Calculated properties

formula & space group & case & theory & remark & result & experiment \\
\hline
manganese disulfide & - & freestanding sheet & DFT-LDA & not the ground state & DOS within ~0.2 eV of E_F 0.464 states/eV per atom; spin polarization near the Fermi level -28.07 %; max. atomic spin moment m_s 2.627 μ_B & - \\
AgCu2Sn & P3m1, No. 156 & - & LAK & - & DOS within ~0.4 eV of E_F 0.303 states/eV per atom & - \\
TiAlW4 & Cmmm, No. 65 & 1 + 1 superlattice & r2SCAN+rVV10 & - & DOS within ~0.4 eV of E_F 0.624 states/eV per atom & - \\
indium monoselenide & - & freestanding sheet, two layers, turned 180°, Se over Se & r2SCAN+rVV10 & - & electron affinity 4.4 eV & - \\
fcc lead & - & - & PET-OMat-S (machine-learned potential) & - & atomic volume 33 Å³/atom & volume = 30.32 Å³/atom (diffraction) \\
Cd3HgSeSTe2 & P3m1 & 1 + 1 superlattice & PET-MAD-S 1.6 (machine-learned potential) & - & VRH shear modulus G 11.05 GPa; Young's modulus (Voigt–Reuss–Hill average) 30.58 GPa; C11 60.55 GPa; C12 36.79 GPa; C13 31.42 GPa; C33 73.94 GPa & - \\
HfBiZn & Pmmn, No. 59 & 2 + 2 superlattice & GGA-PBEsol & - & atomic volume 23 Å³/atom & - \\
HfTiTaNbN4 & P2/m & 1 + 1 superlattice & RPBE & - & computed electronic band gap 0.0 eV & - \\
tin diselenide & - & freestanding sheet, two layers, turned 180°, Se over Se & HSE06@PBE & - & computed electronic band gap 1.2 eV & - \\
In3GaSe2S2 & P3m1, No. 156 & - & SCAN & doubtful: it includes the strain energy of another functional's geometry & E_f -0.7 eV per atom & - \\
ZrSeTe & - & sheet, two layers, parallel, Te over Se & PBE+D3(BJ) & - & bilayer E_bind per unit area 0.297 J/m^2 & - \\
C15 HfFe2 & - & - & DFT-LDA & - & net spin moment 1.1 μB/atom & saturation moment per atom = 1.12 μB (4.2 K, saturation magnetization) \\
Cd4S2TeSe & P-4m2, No. 115 & 1 + 1 superlattice & PET-MAD-S 1.6 (machine-learned potential) & - & K_0 50 GPa & - \\
WN & P63/mmc & - & SevenNet-l3i5 (machine-learned potential) & - & E_f -0.3 eV per atom & WN (phase not stated): formation enthalpy = -24 kJ/mol \\
Cr2Se2Te & - & freestanding sheet & r2SCAN+rVV10 & - & net spin moment 1.2 μB/atom & - \\
NiClBr & - & freestanding sheet, two layers, parallel, Cl over Ni & MS2 & doubtful & electron affinity 4.3 eV & - \\
InGaNAs & Pm, No. 6 & 1 + 1 superlattice & GGA-PBEsol & - & density ρ 6.033 g cm⁻³; mean nearest-neighbour (NN) spacing 2.157 Å; unit cell dimension a 6.320 Å; lattice constant b 3.670 Å; cell length c 6.490 Å; lattice parameter β (conventional cell) 90.30 degrees & - \\
HfSn3S8 & R-3m, No. 166 & - & GGA-PBEsol & - & hole effective mass m_h* harmonically averaged over directions 0.880 m_0 & - \\
Cu3TeSe & P4mm, No. 99 & 1 + 1 superlattice & GGA-PBE & - & atomic volume 18 Å³/atom & - \\
indium monotelluride & - & freestanding sheet & r2SCAN+rVV10 & - & computed electronic band gap 2.0 eV & - \\
PtPdGe2 & Pmc2_1, No. 26 & - & GGA-PBE & - & atomic volume 17 Å³/atom & - \\
ZrTiN2 & P4/nmm, No. 129 & 4 + 4 superlattice & vdW-DF-cx & - & DOS within ~0.4 eV of E_F 0.382 states/eV per atom & - \\
InGaPBi & P3m1, No. 156 & - & LAK & doubtful: it includes the strain energy of another functional's geometry & E_f 0.0 eV per atom & - \\
LiSc & P4/mmm, No. 123 & 3 + 3 superlattice & DFT-LDA & - & atomic volume 20 Å³/atom & - \\
Cd2SeTe & P3m1, No. 156 & - & Stillinger-Weber (force field) & - & atomic volume 31 Å³/atom & - \\
PdBrCl & Cc & 1 + 1 superlattice & rev-vdW-DF2 & - & density ρ 4.838 g cm⁻³; mean nearest-neighbour (NN) spacing 2.378 Å; unit cell dimension a 12.39 Å; lattice constant b 3.872 Å; cell length c 6.486 Å; lattice parameter β (conventional cell) 102.0 degrees & - \\
Hf2TiSnC2O2 & Pm, No. 6 & 1 + 1 superlattice & SevenNet-0 (machine-learned potential) & - & K_0 105 GPa & - \\
MnFeC2O6 & R-3, No. 148 & 1 + 1 superlattice & CHGNet 0.3.0 (machine-learned potential) & not the ground state & atomic volume 10 Å³/atom & - \\
La4BiSbO4 & P4/nmm, No. 129 & 2 + 2 superlattice & r²SCAN & doubtful & DOS within ~0.4 eV of E_F 0.169 states/eV per atom & - \\
niobium diselenide & - & freestanding sheet, two layers, parallel, Se over Se & PBE+D3(BJ) & - & unit cell dimension a 3.423 Å; mean nearest-neighbour (NN) spacing 2.593 Å; thickness between the outermost atoms 10.11 Å; centre-to-centre interlayer spacing 6.739 Å & - \\
diamond cubic silicon & - & - & GFN1-xTB (tight binding) & - & VRH shear modulus G 47.11 GPa; Young's modulus (Voigt–Reuss–Hill average) 119.1 GPa; C11 129.4 GPa; C12 61.31 GPa; C44 58.54 GPa & shear modulus = 66.2 GPa, Young's modulus = 161 GPa (polycrystal, polysilicon), C11 = 165.77 GPa (diamond structure, 298 K), C12 = 63.9 GPa (cubic, single crystal, 298 K), C44 = 79.6 GPa (single crystal, 298 K, adiabatic) \\
Mg6O4SeS & P-3m1, No. 164 & 2 + 2 superlattice & SevenNet-l3i5 (machine-learned potential) & - & atomic volume 13 Å³/atom & - \\